With EAM (force field), we obtain for hcp iron (P6₃/mmc, no. 194) (under biaxial strain of -1.5% in the (11-20) plane) a minimum optical phonon frequency ω_min at the Γ point (imaginary modes negative) of 110.8 cm^-1.
With EAM (force field), we obtain for L12 trinickel aluminide (under biaxial strain of +2.4% in the (110) plane) a total energy per atom referenced to zero strain of 14.36 meV atom⁻¹ and an average of the two in-plane principal stresses (tension taken as positive) of 8.490 GPa.
With GGA-PBEsol, we obtain for lithium zinc phosphate (I-4, no. 82) (remark: without LO-TO splitting) a top zone-centre optical mode of 1001 cm^-1.
Calculations on Au₈Sn (I4/mmm, no. 139) (in the Pt₈Sn lattice) with r²SCAN yield a minimum optical phonon frequency ω_min at the Γ point (imaginary modes negative) of 77.09 cm^-1.
Calculations on Ba₂BiSbO₆ (R-3, no. 148) with HSE yield a volume per atom of 16 A^3/atom. When Ba2BiSbO6 (R-3) is measured, the volume is 15.66 Å³/atom (diffraction).
Calculations on ZrCo₃B (Pm-3m, no. 221) (in the ZrRh₃B lattice) with HSE yield a minimum optical phonon frequency ω_min at the Γ point (imaginary modes negative) of 99.25 cm^-1.
With r²SCAN, we obtain for Ir₃WO₈ (Immm, no. 71) a volume per atom of 11 A^3/atom.
With HISS, we obtain for Zr₂Mo₂C₃ (R-3m, no. 166) a volume per atom of 12 A^3/atom.